First-principles data

According to SCAN, a neutral Al-on-Sc antisite (site 3 of 3) in Sc5Al2N7 in C2/m (42-atom cell, from the pure elements) (remark: doubtful: it includes the strain energy of another functional's geometry) has an energy of formation of 1.8 eV.
At the BLYP level, substitutional Zn on the In site in cubic InIr$_3$ in Pm$\bar{3}$m, no. 221 (on 1 of 8 sublattice sites) shows a near-Fermi-level density of states (DOS, window half-width ≈ 0.4 eV) of 0.993 states/eV per atom.
According to DFT-PBEsol, orthorhombic GeSi$_2$O$_6$ in C222, no. 21 has a cell volume per atom of 15 Å^3/atom.
At the PW91 level, the (11-20) surface of Sn2GeSi in R3m (8.5 Å film, hydrogen-capped) (remark: doubtful: it includes the strain energy of another functional's geometry) shows a γ (relative to bulk and molecular H$_2$) of 0.124 J/m^2.
According to PBEsol+U, β-chromium phosphate (remark: not the ground state) has a largest local spin magnetic moment μ$_{spin}$ of 2.887 μB. As measured, it has an ordered moment of 2.55 μB (for Cr, 5 K, powder neutron diffraction).
At the PET-OMAD-S (machine-learned potential) level, the (100) surface of orthorhombic TiZrSi$_2$ in Pmn2$_1$, no. 31 (7.5 Å slab) shows a γ$_{surf}$ of 2.0 J/m^2.
At the PET-MAD-S 1.6 (machine-learned potential) level, the (010) surface of orthorhombic PbBa in Cmcm, no. 63 (12.9 Å slab) shows a γ$_{surf}$ of 0.3 J/m^2.
At the r²SCAN+SOC level, monoclinic TiHf$_4$C$_5$ in C2/m, no. 12 shows a near-Fermi-level density of states (DOS, window half-width ≈ 0.4 eV) of 0.129 states/eV per atom.
At the DFT-r2SCAN level, a neutral vacant Zr site in tetragonal zirconia (48-site supercell) shows a theoretical width of the largest electronic gap close to E$_F$ of 3.115 eV and a theoretical gap between the highest occupied and lowest unoccupied levels of 0.979 eV. In the lab, undoped ZrO2 (tetragonal, P42/nmc) shows a band gap of 5.8 eV.
According to DFT-PBEsol, a neutral Pt vacancy in half-Heusler ScPtSb in F-43m (24-atom cell, from the pure elements) has an energy of formation of 2.4 eV.
According to rev-vdW-DF2, a sheet of monoclinic GeBiSbTe₄ in P2₁/m (2-layer stack) has a ⟨d$_{NN}$⟩ of 2.980 Å, a thickness between the outermost atoms of 24.80 Å and an average interlayer spacing of 13.81 Å.
At the DFT-PBE level, the (100) surface of orthorhombic Si$_3$Ge$_2$Sn in Imm2, no. 44 (6.1-Å-thick slab passivated with hydrogen) shows a theoretical smallest direct gap of 1.088 eV.